Simulation summary

B2 RuTi
functional: MACE-MPA-0 (machine-learned potential)
volume: 15 Å3/atom
lab value: volume 14.42 Å³/atom (diffraction)

hexagonal diamond Si (P63/mmc), +0.8% uniaxial strain along [11-20]
functional: rSCAN
volume: 20 Å3/atom
lab value: unstrained Si (Fd-3m): volume 20.02 Å³/atom (298 K, diffraction)

HfTiCN (P3m1)
functional: r2SCAN meta-GGA
product of resistivity and electron mean free path, averaged over directions: 13.15 10⁻¹⁶ Ω m²
in-plane ρλ product: 20.26 10⁻¹⁶ Ω m²
ρλ product along [001]: 7.722 10⁻¹⁶ Ω m²
Poisson's ratio (Hill): 0.256
v_L (polycrystal): 6.880 km s⁻¹
polycrystalline shear wave velocity: 3.941 km s⁻¹
lab value: HfTiCN (alloy, Fm-3m): Poisson's ratio 0.21 (sound velocity)

bromellite (beryllium oxide), at a pressure of 20 GPa
functional: DFT (PBEsol)
K_0: 292 GPa
lab value: BeO (wurtzite, P63mc) at ambient pressure: bulk modulus 212 GPa (K' fixed at 4)

ordered Sc0.5In0.5N (R3m), +0.8% isotropic strain within the (0001) plane
functional: DFT-LDA
volume: 15 Å3/atom

NiAs-type MgSe (P63/mmc)
functional: PET-OMAD-S (machine-learned potential)
volume: 20 Å3/atom

ordered LaAs0.5P0.5 (P4/mmm)
functional: DFT-LDA
ΔH_mix relative to LaP (Fm-3m) and LaAs (Fm-3m): 7.280 meV atom⁻¹

TaMo (Pm-3m), 1 + 1 superlattice
functional: EAM (force field)
volume: 17 Å3/atom

rutile GeO2 (P42/mnm), +1.5% biaxial strain in the (001) plane
functional: DFT (PBEsol)
volume: 10 Å3/atom
lab value: unstrained GeO2 (P42/mnm): volume 9.26 Å³/atom (diffraction)

α′-InAg3 (Pm-3m), -0.5% isotropic strain within the (001) plane
functional: DFT (PBEsol)
remark: doubtful: the k-mesh, or the interpolation on it, may be too coarse
lowest optical-branch frequency at the BZ center (negative for an imaginary mode): 93.94 cm^-1
ρ_ph(300 K) in the ab plane: 5.224 μΩ-cm
c-axis electron-phonon resistivity at room temperature: 5.130 μΩ-cm
λ: 0.307
electron mean free path (EMFP) at room temperature: 18.27 nm

zinc-blende aluminum phosphide
functional: revPBE+D3(BJ)
volume: 20 Å3/atom

GePdSi (P4/nmm)
functional: PW91
density of states N(E) averaged over approximately E_F ± 0.2 eV: 0.477 states/eV per atom

rubidium (I4/mmm)
functional: DFT (PBE)
remark: doubtful: it includes the strain energy of another functional's geometry
structural energy difference ΔE relative to the bcc phase: -0.41 meV atom⁻¹

ordered Ge0.5Si0.5C (P-6m2), -3% axial strain along [1-100] at fixed cross-section
functional: DFT-LDA
computed E_gap: 1.4 eV

Mg2BaSb2 (P-3m1), at a pressure of 4.5 GPa
functional: PET-OMat-S (machine-learned potential)
average κ_L at room temperature: 7.855 W/m-K
in-plane (⊥ c) lattice thermal conductivity at room temperature: 7.589 W/m-K
c-axis component of the lattice thermal conductivity tensor at room temperature: 8.386 W/m-K
isotropic average of the lattice thermal conductivity tensor at room temperature in the absence of isotopic disorder: 7.993 W/m-K

GaAg (P-6m2)
functional: r2SCAN meta-GGA
average v_F: 12.17 10⁵ m/s
isotropically averaged Drude plasma energy: 7.817 eV
unscreened plasma energy in the basal plane: 7.822 eV
ħω_p,c: 7.808 eV
product of resistivity and electron mean free path, averaged over directions: 10.58 10⁻¹⁶ Ω m²
in-plane ρλ product: 10.57 10⁻¹⁶ Ω m²